Calculated properties

monoclinic Ga2S3 in Cc by HSE06 => ΔE$_{f}$ -0.79 eV/atom [expt.: formation enthalpy = -516 kJ/mol, or -1.07 eV/atom (298 K, thermochemical tables)]
alpha-MnSe in Fm-3m by r2SCAN => shear modulus G 41 GPa, Young's modulus 103 GPa
barium aluminum phosphide (Ba$_{3}$Al$_{2}$P$_{4}$) in Pnma, #62 by a photodiode's simulation (drift-diffusion, with HSE06's gap and AMSET on r²SCAN's bands) => photodiode 3 dB bandwidth 0.56 GHz, η × f$_{3dB}$ 0.56 GHz, J$_{sat}$ 45.9 A/cm², QE (λ = 355 nm) 100 %
Bi2TeO6 in Cmce by r²SCANh => calculated band-gap energy 2.91 eV
calcium lanthanum nitride (Ca$_{7}$LaN$_{3}$) in P3m1, #156 by rev-vdW-DF2 => net magnetic moment μ 0.00 μB/atom
tantalum germanide (Ta$_{2}$Ge) in Pnma, #62 by r2SCAN => shear modulus G 108 GPa, Young's modulus 278 GPa
Mg3Au2Zn in Cmmm, (151) surface by r2SCAN => work function 3.89 eV
Ga3AlP4 in I-42m by r²SCAN+rVV10 => net magnetic moment μ 0.00 μB/atom